First-principles data

GGA-PBEsol gives monoclinic MoV3Se8 in C2/m an E_f of -0.6 eV atom⁻¹. GGA-PBE gives tetragonal KLaRu2O6 in P4/mmm (uniaxial strain ε = -1.2% along [001]) an atomic volume of 12 Å3/atom. PBE+D3(BJ) gives ZrPtS4 in P3m1 (remark: doubtful) a mean clamped-ion dielectric constant of 11.99 and a direction-averaged n(0) of 3.463. PW91 predicts that monoclinic Co2GeSi in P21 ([010]–[100] shear strain: +1.8%) has an E(ε) − E(0) of 1.183 meV atom⁻¹ and a σ_shear of 1.800 GPa. vdW-DF-C09 gives orthorhombic In3GaSbBi3 in Pmm2 (uniaxial strain ∥ [100]: +1%, transverse dimensions constant) (remark: doubtful) a density of electronic states g(E) within roughly 0.2 eV on either side of the Fermi level of 0.325 states/eV per atom. GGA-PBE predicts that orthorhombic BaSrZr2O6 in Cmcm (under biaxial strain of -0.8% in the (001) plane) has a calculated energy gap of 3.4 eV. GGA-PBE predicts that Y10Ge3Si3 in P-62m (-0.75% uniaxial strain along [0001]) (remark: doubtful: the average over energy may be far from the value at the Fermi level itself, and can even change the other way) has a density of electronic states g(E) within roughly 0.4 eV on either side of the Fermi level of 0.650 states/eV per atom. In the lab, unstrained Co (P63/mmc) shows a saturation moment per atom of 1.7 μB (bulk). PW91 gives α-cobalt metal in P63/mmc (under biaxial strain of +0.8% in the (0001) plane) a magnetic moment per atom of 1.5 μ_B/atom. GGA-PBE predicts that HfGe2SiO8 in C2 (remark: without LO-TO splitting) has a highest Γ-point phonon frequency of 1022 cm-1. r²SCAN predicts that cubic cadmium aluminum oxide (CdAl2O4) in Fd-3m (at the lattice parameters of CdGa2O4) has a mean nearest-neighbor separation of 2.021 Å and an average of the 6 shortest interatomic distances from the Al site of 1.994 Å. DFT-LDA gives Ru5Si3 in Pbam an atomic volume of 13 Å3/atom. r²SCAN gives orthorhombic NbCoCu in Imma (uniaxial strain ε = -2.4% along [001]) a magnetic moment per atom of 0.7 μ_B/atom. GGA-PBEsol predicts that Nb4SbAsN2 in Pc has a density ρ of 8.118 g/cc, a mean nearest-neighbor separation of 2.239 Å, a unit-cell edge length a of 5.310 Å, a b of 8.270 Å, a c of 6.487 Å and a lattice parameter β (conventional cell) of 121.1 deg. In experiments on CdTe (F-43m), the volume is 34.01 Å³/atom (diffraction). GGA-PBE gives rocksalt cadmium(II) telluride in Fm-3m an atomic volume of 29 Å3/atom. PET-OMat-S (machine-learned potential) predicts that orthorhombic TaWMo2P4 in Amm2 has an atomic volume of 15 Å3/atom. PET-OMAD-S (machine-learned potential) gives orthorhombic KBiHf2O6 in Amm2 an atomic volume of 14 Å3/atom.